Simulation summary

Within B3LYP, Ca2NI (P63/mmc) (+1% (10-10) biaxial strain) is found to have a computed minimum direct band gap of 3.897 eV.
Within HISS, Li2CuAsS4 (I-42m) is found to have a computed minimum direct band gap of 3.079 eV.
Within GFN1-xTB (tight binding), B2NP (P-4m2) (+2.4% biaxial strain parallel to (110), zero out-of-plane strain) is found to have a computed minimum direct band gap of 2.898 eV.
cadmium silicon phosphide chalcopyrite was studied in PBE0, where its computed minimum direct band gap equals 2.681 eV. Measurements on CdSiP2 (I-42d) find a smallest direct gap of 2.75 eV (chalcopyrite, 300 K, electroreflectance).
Within TASK, MgTe (F-43m) is found to have a computed minimum direct band gap of 4.790 eV. In experiments on it, the band gap is 3.5 eV (quoted in the Experimental column of Table 1).
fergusonite YNbO4 (C2/c) was studied in GW (G0W0 from r²SCAN), where its computed minimum direct band gap equals 5.600 eV. Experiment gives it a band gap of 4.55 eV (monoclinic fergusonite, powder, UV-vis diffuse reflectance).
Within r2SCAN, Li10N3Br (P-6m2) (+2% biaxial strain parallel to (0001), zero out-of-plane strain) is found to have a computed minimum direct band gap of 2.197 eV.
LiCuGa2Se4 (I-42m) was studied in sX-LDA, where its computed minimum direct band gap equals 1.694 eV and its mh* (harmonic average over directions) equals 0.424 m₀.
Within HSE06, CdZn4S4Te (R3m) is found to have a computed minimum direct band gap of 1.015 eV and a mh* (harmonic average over directions) of 0.325 m₀.
SrV2PdS8 (P-3) was studied in HSE06, where its computed minimum direct band gap equals 1.312 eV and its mh* (harmonic average over directions) equals 0.938 m₀.
Within HSE06, Pb3Ge2SeTe4 (R3m) (on the lattice of Pb3Sn2SeTe4) is found to have a computed minimum direct band gap of 1.120 eV.
Within HSE06, BaPbF6 (R-3) is found to have a computed minimum direct band gap of 5.511 eV.
CuCNS (P63mc) (-0.5% biaxial strain in the (10-10) plane) was studied in HSE06, where its computed minimum direct band gap equals 3.637 eV. Measurements on CuCNS (rhombohedral beta-CuCNS, R3m) find a smallest direct gap of 3.84 eV (film, UV-vis absorption).
Within mTASK, ThO2 (Fm-3m) (at 12 GPa) is found to have a computed minimum direct band gap of 6.251 eV. Experiment gives ThO2 (Fm-3m) at ambient pressure a band gap of 5.5 eV (approximate).
Within PBEsol, Ca4SbCl5 (Immm) is found to have a computed minimum direct band gap of 1.170 eV.
Mo4S3Se2Te3 (P3m1) was studied in HSE06, where its computed minimum direct band gap equals 0.793 eV.
SnSiS2Se2 (C2) was studied in LDA, where its computed minimum direct band gap equals 1.487 eV.
Within AM05, MgTl2SiTe4 (I-42m) (uniaxial strain ∥ [100]: +3%, transverse dimensions constant) is found to have a computed minimum direct band gap of 0.642 eV.
Within HISS, CsPbBiCl6 (P312) is found to have a computed minimum direct band gap of 4.839 eV.
KCaBiI6 (P312) was studied in PBEsol, where its computed minimum direct band gap equals 2.847 eV.
Cs2SeCl4Br2 (I4/mmm) was studied in HISS, where its computed minimum direct band gap equals 3.609 eV, its mh* (harmonic average over directions) equals 1.580 m₀, its G_VRH equals 5.59 GPa, its E_Hill equals 14.03 GPa, its c11 equals 18.72 GPa and its c12 equals 4.81 GPa.
Within Hartree-Fock, HfPtS4 (P-3m1) (+1% (0001) biaxial strain) is found to have a computed minimum direct band gap of 8.164 eV.
Within HSE06, NaAuBaTeSe (P2) (-0.8% uniaxial strain along [010]) is found to have a computed minimum direct band gap of 3.097 eV.
yttrium orthoaluminate (Pnma) (at a pressure of 3 GPa) was studied in DD-r²SCANH, where its computed minimum direct band gap equals 8.683 eV.
Ba2GeSe4 (Ama2) was studied in r2SCAN, where its computed minimum direct band gap equals 2.368 eV.
TiWO5 (Amm2) was studied in HSE06 (remark: doubtful), where its computed minimum direct band gap equals 1.198 eV.
Be2Zn3Se5 (R3m) was studied in HSE06, where its computed minimum direct band gap equals 3.049 eV.
Within DSH, BeCdZn2S4 (R3m) (-1.5% biaxial strain in the (0001) plane) is found to have a computed minimum direct band gap of 3.280 eV.
Within HSE06, AlB2As3 (Imm2) is found to have a computed minimum direct band gap of 1.524 eV.
KAgZrF6 (P312) (at 5 GPa) was studied in HSE06, where its computed minimum direct band gap equals 5.360 eV.
Within HSE06, Cs2PbGeBr6 (R-3) (at a pressure of 3 GPa) is found to have a computed minimum direct band gap of 1.370 eV.
Within LDA, BeIn2SnAs2P2 (C2) (at a pressure of 1 GPa) is found to have a computed minimum direct band gap of 0.579 eV.